Compound; Space group; Case; Method; Remark; Result; experiment
CaAg2Te2; P-3m1, #164; -; r2SCAN+rVV10; -; volume 27.0 Å³ per atom; -
BaCd2P2; P-3m1, #164; -; r2SCAN, averaged at 300 K, over all directions; -; mean hole mass 0.42 mₑ; -
Zn2GeON2; I-4m2, #119; -; r²SCAN; -; volume 11.4 Å³ per atom; -
Ba3Nb5O14N; Pc; gap: own, wavelength: 589, thickness: 500; r²SCAN; -; "calculated height of the onset of absorption above the band gap 0.52 eV; calculated Kane energy of the transition across the least direct gap 0.00 eV; refractive index at 589 nm 2.33; birefringence at 589 nm 0.082"; -
BaMnAlF7; C2/c, #15; -; r2SCAN+U; without LO-TO splitting; highest zone-center phonon 653 cm⁻¹; -
Mg2MoO4; Fd-3m, #227; temperature: 300; Boltzmann equation in r2SCAN; without scattering by spins; "mean lattice thermal conductivity in r2SCAN at 300 K 12.8 W/(m K); lattice thermal conductivity in its worst direction at 300 K by the Boltzmann equation in r2SCAN 12.78 W/(m K); ratio of the best direction's lattice thermal conductivity to the worst's at 300 K by the Boltzmann equation in r2SCAN 1.00"; -
WMoSe2S2; Pm, #6; -; HSE; -; calculated band gap 1.40 eV; WMoSe2S2 (alloy, P63/mmc): optical gap = 1.74 eV (nanostructure, UV-Vis absorbance)
Na5Ca2LaN2; P-3m1; -; vdW-DF-cx; -; formation energy -0.55 eV per atom; -
TiWO4; C2/m; (100) surface; r2SCAN+rVV10; -; surface energy 1.49 J/m²; -
Ge2O3Se; C2; -; HSE; -; calculated band gap 3.63 eV; -
RaMnO3; P6_3/mmc, #194; -; r²SCAN; -; volume 14.4 Å³ per atom; -
ZnBe3O4; I-42m, #121; temperature: 300, grain: 20; r²SCAN; -; lattice thermal conductivity along c at 300 K by the Boltzmann equation in r2SCAN 40.78 W/(m K); -